Crystal & Symmetry & Theory & Result & measured \\
\hline
NiCu2Zn & I-4m2 & DFT (r2SCAN) & shear modulus μ 64 GPa; elastic modulus (E) 170 GPa & - \\
monoclinic AlCoGd2O6 & P21/c & DFT-PBE & largest site-resolved magnetic moment 6.79 Bohr magnetons; μ_0M_s 0.00 T; ferromagnetic stabilization energy relative to the lowest competing magnetic order -3 meV per magnetic atom & - \\
Cs3Au3P2 & R-3m & r2SCAN+rVV10 & average volume per atom 31 A^3/atom & - \\
KCrF3 & I4/mcm & r2SCAN+U & largest site-resolved magnetic moment 3.10 Bohr magnetons; μ_0M_s 0.00 T; ferromagnetic stabilization energy relative to the lowest competing magnetic order -2.8 meV per magnetic atom & KCrF3 (C2/m): ordered moment 3.34 μB (for Cr, at 10 K, by neutron diffraction, on a polycrystal) \\
orthorhombic TaCuCs2S4 & Fddd & r2SCAN+rVV10 & formation energy from the elements -1.3 eV atom⁻¹ & - \\
Cs2La2CoS5 & R3m & r2SCAN+rVV10 & formation energy from the elements -1.8 eV atom⁻¹ & - \\
monoclinic OsSr2O5 & C2/c & DFT (r2SCAN) & crystal density 6.64 g/cm³; energy relative to competing phases 148 meV atom⁻¹; atomization energy per atom 5.36 eV atom⁻¹ & - \\
FeCoPt2 & R-3m & r2SCAN+rVV10 & formation energy from the elements -0.1 eV atom⁻¹ & - \\